Calculated properties

| Crystal | Symmetry | Case | Theory | Remark | Result | measured |
|---|---|---|---|---|---|---|
| NiSi2 | Fm-3m | +1% uniaxial strain along [111] | DFT-PBE | - | frequency of the lowest Γ-point optical mode (negative values denote imaginary frequencies) 287.6 1/cm | - |
| CuAu-ordered Ga2SbAs | P-4m2 | +1.5% biaxial strain in the (100) plane | DFT-r2SCAN | - | frequency of the lowest Γ-point optical mode (negative values denote imaginary frequencies) 68.04 1/cm | - |
| Al$_3$Sn | Cmmm | - | DFT-PBEsol | - | frequency of the lowest Γ-point optical mode (negative values denote imaginary frequencies) 43.38 1/cm | - |
| Bi$_4$AsO$_4$I | C2/m | - | DFT-PBEsol | - | frequency of the lowest Γ-point optical mode (negative values denote imaginary frequencies) -27.54 1/cm | - |
| Si2N2O | Cmc21 | +2.4% uniaxial strain along [100], other dimensions held | DFT (LDA) | - | frequency of the lowest Γ-point optical mode (negative values denote imaginary frequencies) 181.5 1/cm; average electronic part of the relative permittivity 3.373; zero-frequency electronic refractive index (directional average) 1.837 | unstrained Si2N2O (sinoite, Cmc21): refractive index 1.74 (at 589 nm, least principal value) |
| 2H-germanium | - | - | DFT-PBEsol | - | frequency of the lowest Γ-point optical mode (negative values denote imaginary frequencies) 48.31 1/cm | - |
| cubic argentous oxide | - | - | DFT-r2SCAN | - | frequency of the lowest Γ-point optical mode (negative values denote imaginary frequencies) 44.99 1/cm | - |
| cinnabar mercuric telluride | - | ε$_{biax}$ = +2% in the (0001) plane | DFT-PBEsol | - | frequency of the lowest Γ-point optical mode (negative values denote imaginary frequencies) 25.44 1/cm | - |
| ordered Sn$_{0.125}$Si$_{0.875}$C | R3m | - | PET-OMAD-S (machine-learned potential) | - | frequency of the lowest Γ-point optical mode (negative values denote imaginary frequencies) 73.81 1/cm | - |
| AlInYN$_3$ | P3m1 | - | DFT-r2SCAN | - | frequency of the lowest Γ-point optical mode (negative values denote imaginary frequencies) 108.4 1/cm; average electronic part of the relative permittivity 7.355 | - |
| BiTlCs$_2$F$_6$ | Fm-3m | - | DFT-PBEsol | doubtful | frequency of the lowest Γ-point optical mode (negative values denote imaginary frequencies) -60.75 1/cm | - |
| Al5As3Sb2 | Imm2 | - | SevenNet-0 (machine-learned potential) | - | frequency of the lowest Γ-point optical mode (negative values denote imaginary frequencies) 55.45 1/cm | - |
| wurtzite gallium(III) arsenide | - | - | DFT (LDA) | - | frequency of the lowest Γ-point optical mode (negative values denote imaginary frequencies) 55.03 1/cm | - |
| YNb | P-6m2 | - | DFT-PBE | - | frequency of the lowest Γ-point optical mode (negative values denote imaginary frequencies) 61.37 1/cm | - |
| SnTiCa$_2$O$_6$ | Pmm2 | - | SevenNet-l3i5 (machine-learned potential) | - | frequency of the lowest Γ-point optical mode (negative values denote imaginary frequencies) 43.60 1/cm | - |
| zirconium(IV) selenide | P-3m1 | - | DFT (LDA) | - | frequency of the lowest Γ-point optical mode (negative values denote imaginary frequencies) 121.4 1/cm | - |
| Mg$_2$PBr | P3m1 | ε$_{biax}$ = -1.2% in the (0001) plane | DFT-PBE | - | frequency of the lowest Γ-point optical mode (negative values denote imaginary frequencies) 68.37 1/cm | - |
| zinc-blende aluminium arsenide | - | uniaxial strain ε = +1.5% along [001] | DFT-PBE | - | frequency of the lowest Γ-point optical mode (negative values denote imaginary frequencies) 343.6 1/cm; average electronic part of the relative permittivity 9.640 | unstrained AlAs (zincblende, F-43m): electronic permittivity 8.16 |
| Al$_2$GaIn$_3$Sb$_6$ | P-4m2 | ε$_{biax}$ = -1% in the (001) plane | DFT-PBEsol | - | frequency of the lowest Γ-point optical mode (negative values denote imaginary frequencies) 32.14 1/cm | - |
| Ga | Cmce | - | DFT-PBE | - | frequency of the lowest Γ-point optical mode (negative values denote imaginary frequencies) 66.52 1/cm | - |
| trigonal Te | P3221 | - | DFT (LDA) | - | frequency of the lowest Γ-point optical mode (negative values denote imaginary frequencies) 81.25 1/cm | - |
| ordered CdSe$_{0.5}$Te$_{0.5}$ | P3m1 | - | PET-OMat-S (machine-learned potential) | - | frequency of the lowest Γ-point optical mode (negative values denote imaginary frequencies) 31.52 1/cm | - |
| InGaSb2 | P3m1 | -2% uniaxial strain along [11-20] | DFT-PBEsol | - | frequency of the lowest Γ-point optical mode (negative values denote imaginary frequencies) 27.77 1/cm | - |
| 3R-molybdenum(IV) sulfide | R3m | ε$_{biax}$ = +1% in the (0001) plane | PBE+D3(BJ) | - | frequency of the lowest Γ-point optical mode (negative values denote imaginary frequencies) 283.7 1/cm; average electronic part of the relative permittivity 13.29; zero-frequency electronic refractive index (directional average) 3.646 | unstrained MoS2 (3-layer polytype, R3m): refractive index 4.6 (at 760 nm, in the basal plane, s-SNOM imaging of waveguide modes); unstrained MoS2 (P63/mmc): electronic permittivity 15.2 (single crystal, in the basal plane, oscillator fit to polarized infrared reflectance) |
| ZrCrN2 | P-3m1 | - | SevenNet-l3i5 (machine-learned potential) | not the ground state | frequency of the lowest Γ-point optical mode (negative values denote imaginary frequencies) 134.7 1/cm | - |
| cubic perovskite caesium cadmium fluoride | - | - | DFT-PBE | - | frequency of the lowest Γ-point optical mode (negative values denote imaginary frequencies) 74.61 1/cm; average electronic part of the relative permittivity 2.592 | - |
| ordered TiSi$_{0.75}$Ge$_{0.25}$ | P2/m | - | SevenNet-l3i5 (machine-learned potential) | doubtful | frequency of the lowest Γ-point optical mode (negative values denote imaginary frequencies) 65.53 1/cm | - |
| Al$_2$InP$_3$ | I-4m2 | - | DFT-PBEsol | - | frequency of the lowest Γ-point optical mode (negative values denote imaginary frequencies) 83.97 1/cm | - |
| Zn$_2$MgTe$_3$ | Cm | - | DFT-PBEsol | - | frequency of the lowest Γ-point optical mode (negative values denote imaginary frequencies) 36.71 1/cm | - |
| In2Ga3AlP6 | P3m1 | - | PET-MAD-S 1.6 (machine-learned potential) | - | frequency of the lowest Γ-point optical mode (negative values denote imaginary frequencies) 40.18 1/cm | - |
| rhombohedral perovskite lanthanum aluminum oxide | - | ε$_{biax}$ = +1% in the (0001) plane | PET-OMat-S+D3(BJ) (machine-learned potential) | - | frequency of the lowest Γ-point optical mode (negative values denote imaginary frequencies) -27.71 1/cm | - |
| FeCu | R-3m | - | EAM (force field) | - | frequency of the lowest Γ-point optical mode (negative values denote imaginary frequencies) 94.83 1/cm | - |